Computed values

PtTiO4 (space group I41md) by HSE06 → computed widest gap near the Fermi level 2.336 eV, computed gap between filled and empty levels 2.336 eV
4H-ZnS, Bi(S) center (site 2 of 2), 1 in 16 by DD-r2SCANH (remark: doubtful) → computed widest gap near the Fermi level 1.508 eV, net spin moment of the cell 0.000 μB, largest spin moment on one atom 0.000 μB; vs lab value: undoped ZnS (4H, P63mc): band gap = 3.85 eV
SnCs2Sb2 (space group C2/c), Se(Sb) center, 1 in 12 by PBEsol (remark: doubtful) → computed widest gap near the Fermi level 0.467 eV
scrutinyite-type SnO2 by DSH → computed widest gap near the Fermi level 4.434 eV, computed gap between filled and empty levels 4.434 eV; vs lab value: SnO2 (Pbcn): band gap = 3.74 eV (film, optical transmission)
ZrTiPt2Si2 (space group P-4m2), neutral Pt-on-Ti antisite, 48-atom cell by DSH → computed widest gap near the Fermi level 0.488 eV, computed gap between filled and empty levels 0.373 eV
Al3Ga2In3As8 (space group Cm), Ga(In)[0] center (site 3 of 3), 48-atom cell by HSE06 → computed widest gap near the Fermi level 1.057 eV, computed gap between filled and empty levels 1.057 eV
AuCs4HCl2 (space group P2/m), Br(Cl) center (site 1 of 2), 1 in 8 by HISS → computed widest gap near the Fermi level 3.619 eV, computed gap between filled and empty levels 3.619 eV
Rb2Si2Se5 (space group C2/c), V(Se)[0] center (site 3 of 6), 36-atom cell by HSE06 → computed widest gap near the Fermi level 3.468 eV, computed gap between filled and empty levels 3.468 eV
SnSSe (space group C2), V(Sn)[0] center, 36-atom cell by PBE0 → computed widest gap near the Fermi level 2.870 eV, computed gap between filled and empty levels 2.870 eV; vs lab value: SnSSe (alloy, P-3m1): band gap = 1.59 eV (nanostructure, diffuse reflectance)
Ag2GaBO4 (space group I-4) by HSE06 → computed widest gap near the Fermi level 2.085 eV, computed gap between filled and empty levels 2.085 eV
MgO (space group Fm-3m), Ni(Mg) center, 1 in 27 by mBJ → computed widest gap near the Fermi level 5.354 eV, computed gap between filled and empty levels 5.354 eV; vs lab value: undoped MgO (rocksalt, Fm-3m): band gap = 7.5 eV (approximate value)
AuMg15C24 (space group Cm) by PBE0 (remark: doubtful: the run may have ended in a false, metastable or unconverged electronic or spin state) → computed widest gap near the Fermi level 1.206 eV, computed gap between filled and empty levels 0.000 eV, largest spin moment on one atom 0.041 μB
Ca2BiAsO6 (space group Cmc21) by PBEsol → computed widest gap near the Fermi level 3.267 eV, computed gap between filled and empty levels 3.267 eV
In6P5As (space group Pm) by HSE06 → computed widest gap near the Fermi level 1.182 eV, computed gap between filled and empty levels 1.182 eV
Ta2Ca2O7 (space group Fd-3m), Pt(Ta) center, 1 in 8 by HSE06 → computed widest gap near the Fermi level 3.005 eV, net spin moment of the cell 1 μB, largest spin moment on one atom 0.245 μB
ZrCuScSe4 (space group Imma) by HSE06 → computed widest gap near the Fermi level 0.427 eV, computed gap between filled and empty levels 0.427 eV